First-principles data

1. LiCd2Al2 (P4/nmm, tetragonal): PET-OMAD-S (machine-learned potential) elastic stiffness c11 34.12 GPa, elastic stiffness c12 64.61 GPa, elastic stiffness c13 37.22 GPa, elastic stiffness c33 111.5 GPa, elastic stiffness c44 16.88 GPa
2. Cr4S3Se3 (R3, rhombohedral): LAK calculated E_g^dir 0.600 eV
3. CdHgH2F2 (Cmmm): vdW-DF-C09 (remark: doubtful: it includes the strain energy of another functional's geometry) formation energy from the elements -0.80 eV/atom
4. CdPbSSe (R3m, rhombohedral), under biaxial strain of +0.8% in the (0001) plane: r²SCAN calculated E_g^dir 1.240 eV
5. Ho2Co2Pb (P4/mbm, tetragonal): GGA-PBE a 7.371 Å, c lattice constant 3.740 Å
6. Si2GeSn (P-4m2, tetragonal), under uniaxial strain of -3% in the [001] direction: MACE-MPA-0 (machine-learned potential) E_strained − E_unstrained 4.366 meV per atom, stress along the uniaxial loading direction (positive for tension) -1.890 GPa
7. Hg3S2Se (I-4m2, tetragonal): PET-MAD-S 1.6 (machine-learned potential) formation energy from the elements -0.23 eV/atom
8. Nb3MoN4 (Pmm2, orthorhombic), under uniaxial strain of +4.5% in the [010] direction: GGA-PBEsol density of states within about 0.2 eV of the Fermi energy 0.307 states/eV per atom, E_strained − E_unstrained 43.57 meV per atom, stress along the uniaxial loading direction (positive for tension) 29.22 GPa
9. Nb3Ru8Al (R3m, rhombohedral): revPBE density of states within about 0.4 eV of the Fermi energy 1.110 states/eV per atom
10. PbCdS2 (Pmn21, orthorhombic): rSCAN (remark: doubtful: it includes the strain energy of another functional's geometry) formation energy from the elements -0.66 eV/atom
11. Al6N5As (R32), at 4.5 GPa: HSE06@PBE calculated E_g^dir 1.523 eV
12. Hg2TeS (P4/mmm, tetragonal): GGA-PBEsol density of states within about 0.2 eV of the Fermi energy 0.476 states/eV per atom, ⟨v_F⟩ 6.513 10⁵ m/s
13. Sn2PbSi (P-4m2): r²SCAN lowest optical phonon frequency at Γ (imaginary shown as negative) 38.16 cm^-1
14. GeSc2Se2Te2 (Imm2, orthorhombic), under uniaxial strain of -1.2% in the [001] direction: GGA-PBE distance from selenium to the furthest atom in its first coordination sphere 2.903 Å, mean transverse normal strain 0.126 %
15. Al2O3 (R3m, rhombohedral): CHGNet 0.3.0 (machine-learned potential) volume per atom 9.3 Å^3/atom; vs experiment: Al2O3 (R-3c): volume 8.49 Å³/atom (298 K, diffraction)
16. HgCl (I41/amd, tetragonal): GGA-PBEsol (remark: without LO-TO splitting) ω_max(Γ) 191 cm^-1; vs experiment: HgCl (I4/mmm): highest zone-centre phonon 270 cm⁻¹ (A1g symmetric Hg-Cl stretch, Raman)